{"compound": "Cu7Ir", "space_group": "P4/mmm, No. 123", "method": "PET-OMAD-S (machine-learned potential)", "shear modulus (Hill average) [GPa]": 52.55, "Young's modulus (Hill average) [GPa]": 143.0, "elastic constant C11 [GPa]": 209.5, "elastic constant C12 [GPa]": 141.7, "elastic constant C13 [GPa]": 160.9, "elastic constant C33 [GPa]": 194.2}
{"compound": "AsMg2P3Sn2", "space_group": "C2, No. 5", "system": "+0.75% equibiaxial strain in (001)", "method": "r2SCAN", "energy relative to the unstrained cell [meV/atom]": 0.882, "mean in-plane stress, positive in tension [GPa]": 0.732}
{"compound": "Be4SSe3", "space_group": "Amm2, No. 38", "method": "MACE-MPA-0 (machine-learned potential)", "volume [Å³ per atom]": 17.8}
{"compound": "Mg2SSe4Zn3", "space_group": "R3m, No. 160", "system": "under biaxial strain of +1.6% in the (10-10) plane, other dimensions fixed", "method": "PBEsol", "lowest optical phonon at the zone centre (negative if imaginary) [cm⁻¹]": 35.91}
{"compound": "Hf2N", "space_group": "I4_1/amd, No. 141", "method": "SevenNet-0 (machine-learned potential)", "remark": "without LO-TO splitting", "highest zone-center phonon [cm⁻¹]": 422}
{"compound": "SiTaTi", "space_group": "P4/nmm, No. 129", "method": "PBEsol", "density of states within about 0.4 eV of the Fermi level [states/eV per atom]": 0.571, "highest zone-centre vibration of the computed cell [cm⁻¹]": 389.2}
{"compound": "CsH4KRb2", "space_group": "Cmmm, No. 65", "method": "LDA", "hole mass (harmonic mean over directions) [m_e]": 0.717, "shear modulus (Hill average) [GPa]": 8.01, "Young's modulus (Hill average) [GPa]": 20.87, "highest zone-centre vibration of the computed cell [cm⁻¹]": 753.8, "energy of mixing from Rb3KH4 and Cs3KH4 in the Cmmm structure [meV/atom]": -0.865, "Poisson's ratio (Hill average)": 0.303}
{"compound": "α-C2Y", "system": "-2% equibiaxial strain in (001)", "method": "r2SCAN", "lattice constant a [Å]": 3.603, "lattice constant c [Å]": 6.198, "density [g/cm³]": 4.661, "mean distance to the nearest neighbour [Å]": 1.680, "shortest distance from C to its first shell of neighbours [Å]": 1.294, "longest distance from C to its first shell of neighbours [Å]": 1.294, "lab value": "unstrained C2Y (I4/mmm): a = 3.661, c = 6.173 Å, density = 4.58 g/cm³ (X-ray density)"}